Calculated properties

Q: What does r2SCAN+rVV10 give for Nb6Pt3CuNi2 intermetallic (C2/m)?
A: The volume per atom is 15.1 Å^3/atom.

Task: estimate the DFT-HSE06 result for MgCdSSe (P3m1) (under an applied pressure of 8 GPa).
Answer: volume per atom 22.9 Å^3/atom

In experiments on unstrained Ir (Fm-3m), the volume is 14.15 Å³/atom (diffraction).
Task: estimate the DFT-r2SCAN result for Ir (iridium) (uniaxial strain ∥ [111]: -0.75%).
Answer: volume per atom 14.2 Å^3/atom

In the lab, Ba2BiSbO6 (R-3) shows a volume of 15.66 Å³/atom (diffraction).
Q: What does DFT-PBEsol give for rhombohedral double perovskite Ba2BiSbO6?
A: The volume per atom is 15.6 Å^3/atom.

Task: estimate the DFT-PBEsol result for NbVMo2 intermetallic (Fm-3m).
Answer: volume per atom 15.2 Å^3/atom

Q: What does DFT-r2SCAN give for the titanium molybdenum germanide TiMo5Ge2 (P-4m2)?
A: The volume per atom is 15.0 Å^3/atom.

Q: What does DFT-PBEsol give for Mg5Ni intermetallic (P4/mmm)?
A: The volume per atom is 19.3 Å^3/atom.

Experiment gives unstrained W (Im-3m) a volume of 15.85 Å³/atom (diffraction).
Task: estimate the optB86b-vdW result for W (wolfram) (uniaxial strain ∥ [111]: +0.5%).
Answer: volume per atom 15.8 Å^3/atom

Task: estimate the DFT-r2SCAN result for VTiSi2C4 (P3m1).
Answer: volume per atom 11.3 Å^3/atom

Task: estimate the rVV10 result for YHBr2 (P63/mmc) (+2.4% equibiaxial strain in (0001)).
Answer: volume per atom 23.1 Å^3/atom

Q: What does r2SCAN+rVV10 give for MnGaGe (P4/nmm) (-3.6% biaxial strain in the (100) plane)?
A: The volume per atom is 14.4 Å^3/atom.

Q: What does MS-B86bl give for the cesium zinc chloride Cs2ZnCl5 (P4/mmm)?
A: The volume per atom is 37.6 Å^3/atom.